Computed values

PBEsol predicts that a cerium-for-tungsten substitution (Ce_W) in beta-tungsten disilicide (1 in 9) has a unit-cell edge length a of 4.693 angstrom, a lattice parameter c of 6.594 angstrom, an avg. dopant–NN distance (10 neighbors) of 2.736 angstrom and a change in cell volume per atom of 4.697 %.

HSE06 predicts that Mg₂Pb₃S₄Se (No. 166) has a unit-cell edge length a of 4.010 angstrom, a lattice parameter c of 50.40 angstrom, a volumetric mass density of 6.229 g/cm³, a mean NN distance of 2.808 angstrom and a separation of the closest pair of atoms of 2.694 angstrom.

PBEsol gives a calcium-for-europium substitution (Ca_Eu) in europium nickel silicide (EuNiSi₂) (No. 63) (1 in 8) (remark: not the ground state) a unit-cell edge length a of 4.076 angstrom, a cell parameter along the b axis of 16.34 angstrom, a lattice parameter c of 3.983 angstrom, an avg. dopant–NN distance (15 neighbors) of 3.119 angstrom and a change in cell volume per atom of -0.164 %.

PBEsol predicts that a manganese-for-nickel substitution (Mn_Ni) in tantalum nickel sulfide (Ta₃NiS₆) (No. 182) (1 in 4) (remark: doubtful: the run may have ended in a false, metastable or unconverged electronic or spin state) has a unit-cell edge length a of 5.691 angstrom, a lattice parameter c of 11.65 angstrom, an avg. dopant–NN distance (6 neighbors) of 2.274 angstrom and a change in cell volume per atom of -0.756 %.

PBEsol predicts that holmium thallium selenide (HoTlSe₂) (No. 166) has a unit-cell edge length a of 4.120 angstrom, a lattice parameter c of 22.45 angstrom, a volumetric mass density of 7.956 g/cm³, a mean NN distance of 2.940 angstrom and a separation of the closest pair of atoms of 2.844 angstrom. As measured, it has a = 4.17, c = 23.16 Å (α-NaFeO2 type). As measured, HoTlSe2 (monoclinic) has a density of 7.4 g/cm³ (X-ray).

r2SCAN predicts that Sr2CdAsSb (Cmc21) has a unit-cell edge length a of 4.591 angstrom, a cell parameter along the b axis of 17.12 angstrom and a lattice parameter c of 8.025 angstrom.

r2SCAN gives intermetallic Ag₁₄InSn (No. 123) a unit-cell edge length a of 5.986 angstrom and a lattice parameter c of 8.012 angstrom.

PBEsol gives SrNiSn2 (P21/m) a unit-cell edge length a of 4.560 angstrom, a cell parameter along the b axis of 4.510 angstrom, a lattice parameter c of 9.502 angstrom, a volumetric mass density of 6.717 g/cm³, a mean NN distance of 2.739 angstrom and a mean interatomic distance between tin and its 3 nearest neighbouring atoms of 2.658 angstrom.

r2SCAN predicts that intermetallic Mg₄NiCu₂ (No. 166) has a unit-cell edge length a of 4.357 angstrom and a lattice parameter c of 21.16 angstrom.

r2SCAN predicts that Cd2B2O5 (P-1) has a unit-cell edge length a of 3.450 angstrom, a cell parameter along the b axis of 6.372 angstrom and a lattice parameter c of 9.967 angstrom. When Cd2B2O5 (P-1) is measured, a = 3.449, b = 6.36, c = 9.95 Å (X-ray structure determination, on the paper's own axes).

PBEsol predicts that an indium-for-tin substitution (In_Sn) in intermetallic UPt₂Sn (No. 194) (1 in 8) has a unit-cell edge length a of 4.122 angstrom, a lattice parameter c of 11.45 angstrom, an avg. dopant–NN distance (6 neighbors) of 2.767 angstrom and a change in cell volume per atom of -0.146 %.

r2SCAN gives intermetallic Sc₂ZrAl₆ (No. 191) a unit-cell edge length a of 7.681 angstrom and a lattice parameter c of 3.190 angstrom.

r2SCAN predicts that Ga substituting for Sc (site 1 of 2) in Y3ScO6 (R-3) (1 in 4) has a unit-cell edge length a of 9.444 angstrom, a lattice parameter c of 10.82 angstrom, an avg. dopant–NN distance (6 neighbors) of 2.018 angstrom and a change in cell volume per atom of -1.266 %.

r2SCAN predicts that intermetallic Ni₂AgCuAl₆ (No. 156) has a unit-cell edge length a of 4.124 angstrom, a lattice parameter c of 10.00 angstrom, a volumetric mass density of 5.082 g/cm³, a mean NN distance of 2.413 angstrom and a separation of the closest pair of atoms of 2.348 angstrom.

r2SCAN predicts that a zinc-for-copper substitution (Zn_Cu) in sodium copper hafnium selenide (NaCuHf₂Se₅) (No. 11) (1 in 4) has a unit-cell edge length a of 3.795 angstrom, a cell parameter along the b axis of 16.33 angstrom, a lattice parameter c of 7.161 angstrom, an avg. dopant–NN distance (4 neighbors) of 2.426 angstrom and a change in cell volume per atom of 0.281 %.

PBEsol gives intermetallic Mn₇Fe (No. 225) a unit-cell edge length a of 6.918 angstrom.

r2SCAN predicts that intermetallic WIr₂Ga (No. 123) has a unit-cell edge length a of 2.829 angstrom, a lattice parameter c of 7.175 angstrom, a volumetric mass density of 18.45 g/cm³, a mean NN distance of 2.664 angstrom and a separation of the closest pair of atoms of 2.642 angstrom.

r2SCAN gives Ag substituting for Ir in fcc Ir (Fm-3m) (1.85% Ag) a unit-cell edge length a of 3.848 angstrom, an avg. dopant–NN distance (12 neighbors) of 2.760 angstrom and a change in cell volume per atom of 0.285 %.

HSE06 gives Cu₂MgSe₃SiTe (No. 8) a unit-cell edge length a of 8.250 angstrom, a cell parameter along the b axis of 8.185 angstrom, a lattice parameter c of 6.887 angstrom, a volumetric mass density of 4.793 g/cm³, a mean NN distance of 2.397 angstrom and a mean interatomic distance between magnesium and its 4 nearest neighbouring atoms of 2.653 angstrom.

r2SCAN predicts that zinc tin selenide (Zn₂SnSe₄) (No. 111) has a unit-cell edge length a of 5.669 angstrom and a lattice parameter c of 5.571 angstrom.

PBEsol predicts that a chromium-for-iron substitution (Cr_Fe) in copper iron selenide (Cu₃FeSe₄) (No. 215) (1 in 4) has a unit-cell edge length a of 5.443 angstrom, an avg. dopant–NN distance (4 neighbors) of 2.319 angstrom and a change in cell volume per atom of 0.228 %.

PBEsol predicts that Zn substituting for In (next to 3 P and 1 Sb) in In2Al4P3Sb3 (P3m1) (1 in 8) has a unit-cell edge length a of 4.160 angstrom, a lattice parameter c of 20.69 angstrom, an avg. dopant–NN distance (4 neighbors) of 2.458 angstrom and a change in cell volume per atom of -1.532 %.

PBEsol gives a niobium-for-selenium substitution (Nb_Se) in Br₃Gd₅O₁₀Se₂ (No. 12) (1 in 4) a unit-cell edge length a of 12.26 angstrom, a cell parameter along the b axis of 5.473 angstrom, a lattice parameter c of 10.13 angstrom, an avg. dopant–NN distance (3 neighbors) of 1.908 angstrom and a change in cell volume per atom of 0.853 %.

r2SCAN gives an indium-for-zinc substitution (In_Zn) in intermetallic Ag₄Zn (No. 12) (1 in 7) a unit-cell edge length a of 4.848 angstrom, a cell parameter along the b axis of 14.89 angstrom, a lattice parameter c of 2.930 angstrom, an avg. dopant–NN distance (12 neighbors) of 2.915 angstrom and a change in cell volume per atom of 1.370 %.